Computed values

- MoPtSe2Te2, free-standing 2D crystal, at the lattice parameters of ZrPtSe2Te2: DFT-LDA calculated band gap 0.00 eV
- PbSiCSn [Cm, no. 8], at 1.5 gigapascals: AM05 calculated band gap 0.00 eV
- ordered Ge0.25Si0.75 [R3m, no. 160], -1% equibiaxial strain in (0001): GFN1-xTB (tight binding) calculated band gap 0.25 eV
- AgCu2Al [Imm2, no. 44]: GGA-PBEsol calculated band gap 0.00 eV
- wurtzite BeTe [P63mc], +1.5% uniaxial strain along [11-20], other dimensions held: PBE+SOC calculated band gap 2.46 eV [experimental value: unstrained BeTe (zinc blende, F-43m): band gap = 2.8 eV (300 K, indirect, optical reflection)]
- ordered In0.5Ga0.5N [P3m1, no. 156]: HSE06@PBE calculated band gap 1.47 eV [experimental value: In0.5Ga0.5N (alloy, wurtzite, P63mc): band gap = 1.75 eV (film, 295 K, optical absorption)]
- InAu2Sb3 [Imm2, no. 44], at the lattice parameters of InGa2Sb3: GGA-PBEsol calculated band gap 0.00 eV
- In3Al2As2Sb3 [Imm2, no. 44], -1.5% equibiaxial strain in (001): PW91 calculated band gap 0.00 eV